intermetallic TiIr in Cmmm, No. 65
functional: r²SCAN
volume: 14.8 Å3/atom
measured: TiIr (P4/mmm): volume 15.21 Å³/atom (diffraction)

Ba<sub>3</sub>OS<sub>2</sub> in P-3m1, No. 164, uniaxial [1-100] strain of +1.6%
functional: MACE-MPA-0 (machine-learned potential)
volume: 29.6 Å3/atom

InAlPAs in P3m1, No. 156
functional: N12
volume: 23.6 Å3/atom

K<sub>2</sub>Na<sub>2</sub>TiTe<sub>4</sub> (potassium sodium titanium telluride) in C222, No. 21, +1% isotropic strain within the (100) plane
functional: HISS
volume: 42.8 Å3/atom